{"formula": "Ge4S2SeTe", "sg": "P2_1/m", "case": "(010) surface, d_slab = 7.8 Å", "xc": "r²SCAN", "E_vac − E_VBM [eV]": 4.82}
{"formula": "GeSnTe2", "sg": "Pmc2_1", "case": "2D form, 3-layer stack", "xc": "r2SCAN+rVV10", "remark": "doubtful", "E_vac − E_VBM [eV]": 3.81}
{"formula": "Al3O6Y", "sg": "C2/c", "case": "(001) surface, d_slab = 10.2 Å", "xc": "TM", "E_vac − E_VBM [eV]": 6.19}
{"formula": "F3HMgRb2", "sg": "Immm", "case": "(100) surface, d_slab = 10.1 Å", "xc": "MS0", "E_vac − E_VBM [eV]": 4.90}
{"formula": "FH4K5", "sg": "Immm", "case": "(100) surface, d_slab = 7.8 Å", "xc": "GGA-PBEsol", "E_vac − E_VBM [eV]": 3.43}
{"formula": "C4Si3Ti", "sg": "Cm", "case": "(010) surface, d_slab = 4.7 Å", "xc": "r²SCAN", "E_vac − E_VBM [eV]": 4.82}
{"formula": "AgBaFS", "sg": "P4/nmm", "case": "(100) surface, d_slab = 8.4 Å", "xc": "BEEF-vdW", "E_vac − E_VBM [eV]": 4.25}
{"formula": "Ge2SSe", "sg": "P21/c", "case": "sheet, 1 layer", "lab value": "Ge2SSe (alloy, Pnma): ionisation energy 5.6 eV (XPS)", "xc": "HSE12", "E_vac − E_VBM [eV]": 5.11}
{"formula": "MgSiPAs", "sg": "Cc", "case": "(010) surface, 12.4 Å film", "xc": "HISS", "E_vac − E_VBM [eV]": 6.03}
{"formula": "Cd5S3Se2", "sg": "Immm", "case": "(100) surface, d_slab = 7.7 Å", "xc": "HSE", "remark": "doubtful: this k-mesh is coarse for a metal", "E_vac − E_VBM [eV]": 5.63}
{"formula": "HfS4Se2Sn2", "sg": "C2/m", "case": "2D form, layer count 1", "xc": "r2SCAN+D3(BJ)", "E_vac − E_VBM [eV]": 6.31}
{"formula": "TaO2", "sg": "P21/c", "case": "(010) surface, 4.8 Å film", "xc": "HSE", "E_vac − E_VBM [eV]": 5.11}